{"formula": "P-phase NaNbO3", "sg": "Pbcm", "xc": "DFT (LDA)", "volume [Å³/atom]": 11.4, "measured": "volume = 11.89 Å³/atom (diffraction)"}